Calculated properties

Calculations on a sheet of ordered TiSe0.75Te1.25 with r2SCAN yield a density of states within about 0.2 eV of the Fermi energy of 0.364 states/eV per atom.
With PBEsol, we obtain for Sn4Ni2Co (R-3m, No. 166) a density of states within about 0.2 eV of the Fermi energy of 0.490 states/eV per atom.
With BEEF-vdW, we obtain for Ta (Fd-3m) a density of states within about 0.2 eV of the Fermi energy of 1.171 states/eV per atom.
Calculations on Nb3B2 (P4/mbm, No. 127) (+2% [110] uniaxial strain) with PBEsol yield a density of states within about 0.2 eV of the Fermi energy of 0.265 states/eV per atom, an E_strain of 5.922 meV atom⁻¹ and a σ_uniaxial (tensile > 0) of 7.972 GPa.
Calculations on L10 PtCo (P4/mmm, No. 123) (-0.75% equibiaxial strain in (001)) with HSE06 yield a density of states within about 0.2 eV of the Fermi energy of 0.389 states/eV per atom, a spin polarization around the Fermi energy of -44.28 % and a highest spin magnetic moment among all atomic sites of 2.317 Bohr magnetons. Measurements on PtCo (P4/mmm) find an ordered moment of 1.7 μB (for Co, on a powder).
With rVV10, we obtain for Sn8AuAg (C222, No. 21) a density of states within about 0.2 eV of the Fermi energy of 0.465 states/eV per atom.
Calculations on Ni2Co4WMo (Cmmm, No. 65) (-2.4% equibiaxial strain in (010)) with PBEsol yield a density of states within about 0.2 eV of the Fermi energy of 1.188 states/eV per atom, an E_strain of 16.78 meV atom⁻¹ and a mean in-plane stress σ_∥ (positive = tensile) of -10.29 GPa.
With OFR2, we obtain for Pb2FeTaO6 (P4/mmm) (-2.4% biaxial strain in the (110) plane) (remark: not the ground state) a density of states within about 0.2 eV of the Fermi energy of 0.296 states/eV per atom, a spin polarization around the Fermi energy of -45.79 % and a highest spin magnetic moment among all atomic sites of 3.396 Bohr magnetons. Experiment gives unstrained Pb2FeTaO6 (alloy, R3m) an ordered moment of 3.08 μB (for Fe, 10 K, neutron powder diffraction).
Calculations on La6GeSb2 (Amm2) with r2SCAN yield a density of states within about 0.2 eV of the Fermi energy of 1.043 states/eV per atom.
Calculations on 1T-molybdenum(IV) sulfide (4 GPa) with LDA yield a density of states within about 0.2 eV of the Fermi energy of 0.416 states/eV per atom and an average band velocity magnitude at E_F of 4.037 10⁵ m/s.
Calculations on Al4CuRu (C2/m, No. 12) (+1.5% [100] uniaxial strain) with PBEsol yield a density of states within about 0.2 eV of the Fermi energy of 0.229 states/eV per atom, an E_strain of 1.615 meV atom⁻¹ and a σ_uniaxial (tensile > 0) of 2.376 GPa.
Calculations on PdCo4Pt2 (R3m, No. 160) with TM yield a density of states within about 0.2 eV of the Fermi energy of 1.012 states/eV per atom, a spin polarization around the Fermi energy of -67.04 % and a highest spin magnetic moment among all atomic sites of 1.976 Bohr magnetons.
With PBEsol, we obtain for SnSrAg2Se4 (I-42m, No. 121) a density of states within about 0.2 eV of the Fermi energy of 0.048 states/eV per atom.
Calculations on NiLaSb (P6_3/mmc, No. 194) (+1.2% equibiaxial strain in (10-10)) with WC yield a density of states within about 0.2 eV of the Fermi energy of 0.553 states/eV per atom.
Calculations on V3PdCu (I4mm) with r2SCAN yield a density of states within about 0.2 eV of the Fermi energy of 0.823 states/eV per atom.
Calculations on Zr2NiSbP (P63/mmc) (+1.2% biaxial strain in the (0001) plane) with PBEsol yield a density of states within about 0.2 eV of the Fermi energy of 0.520 states/eV per atom, an E_strain of 2.098 meV atom⁻¹ and a mean in-plane stress σ_∥ (positive = tensile) of 1.913 GPa.
Calculations on AgCu7 (P-6m2, No. 187) (+1.5% equibiaxial strain in (10-10)) with PBEsol+D3 yield a density of states within about 0.2 eV of the Fermi energy of 0.327 states/eV per atom.
With r²SCAN+D3(BJ), we obtain for NpOI (P4/nmm, No. 129) (remark: doubtful) a density of states within about 0.2 eV of the Fermi energy of 1.014 states/eV per atom and a spin polarization around the Fermi energy of 100 %.
Calculations on AlCu3Ni3Ag (R3m, No. 160) with r2SCAN yield a density of states within about 0.2 eV of the Fermi energy of 0.535 states/eV per atom.
With r²SCAN+D3(BJ), we obtain for Ga3Zn3Cd2 (R32, No. 155) (+1% equibiaxial strain in (0001)) (remark: doubtful) a density of states within about 0.2 eV of the Fermi energy of 0.320 states/eV per atom.
Calculations on Ga3Al2N4As (Cm) with r2SCAN yield a density of states within about 0.2 eV of the Fermi energy of 0.032 states/eV per atom.
Calculations on ordered Hf0.8Zr0.2Fe (P4/mmm, No. 123) with PBEsol yield a density of states within about 0.2 eV of the Fermi energy of 0.500 states/eV per atom, a G_H of 82.51 GPa, a VRH Young's modulus of 215.5 GPa, an elastic stiffness constant C11 of 347.4 GPa, an elastic stiffness constant C12 of 103.3 GPa and an elastic stiffness constant C13 of 105.1 GPa.
Calculations on ScPdSn2 (P4/nmm) with PBEsol yield a density of states within about 0.2 eV of the Fermi energy of 0.555 states/eV per atom.
With rev-vdW-DF2, we obtain for ZrSnSe2Te2 (P-3m1) a density of states within about 0.2 eV of the Fermi energy of 0.213 states/eV per atom.
Calculations on Ga3PdAgRhY3 (P-6, No. 174) (uniaxially strained by +1.5% along [11-20], zero transverse strain) with HSE06 yield a density of states within about 0.2 eV of the Fermi energy of 0.638 states/eV per atom, an E_strain of 1.697 meV atom⁻¹ and a σ_uniaxial (tensile > 0) of 1.837 GPa.
Calculations on SrSc2FeO6 (R-3) with WC yield a density of states within about 0.2 eV of the Fermi energy of 0.549 states/eV per atom, a spin polarization around the Fermi energy of -100 % and a highest spin magnetic moment among all atomic sites of 1.627 Bohr magnetons.
Calculations on AlPd3Ag5 (Imm2, No. 44) (+1.2% equibiaxial strain in (010)) with r2SCAN yield a density of states within about 0.2 eV of the Fermi energy of 0.283 states/eV per atom, an E_strain of 2.339 meV atom⁻¹ and a mean in-plane stress σ_∥ (positive = tensile) of 2.019 GPa.
Calculations on La4As2SSe2 (C2/m, No. 12) (-1% [010] uniaxial strain) with r2SCAN yield a density of states within about 0.2 eV of the Fermi energy of 0.329 states/eV per atom, an E_strain of 0.651 meV atom⁻¹ and a σ_uniaxial (tensile > 0) of -0.659 GPa.
Calculations on Pd6AlTe (P4/mmm, No. 123) (keeping the ScPd6Te lattice) with r²SCAN+SOC yield a density of states within about 0.2 eV of the Fermi energy of 0.555 states/eV per atom.
With AM05, we obtain for Ni2TeSe6 (P-31m, No. 162) a density of states within about 0.2 eV of the Fermi energy of 0.523 states/eV per atom.
With PBEsol, we obtain for Cu2Ni2Co (Imm2, No. 44) (keeping the RuNi2Cu2 lattice) a density of states within about 0.2 eV of the Fermi energy of 0.981 states/eV per atom, a spin polarization around the Fermi energy of -60.62 % and a highest spin magnetic moment among all atomic sites of 1.727 Bohr magnetons.
Calculations on InPd2Np2 (P4/mbm, No. 127) with HSE06 (remark: not the ground state) yield a density of states within about 0.2 eV of the Fermi energy of 0.494 states/eV per atom, a spin polarization around the Fermi energy of 7.62 % and a highest spin magnetic moment among all atomic sites of 3.730 Bohr magnetons.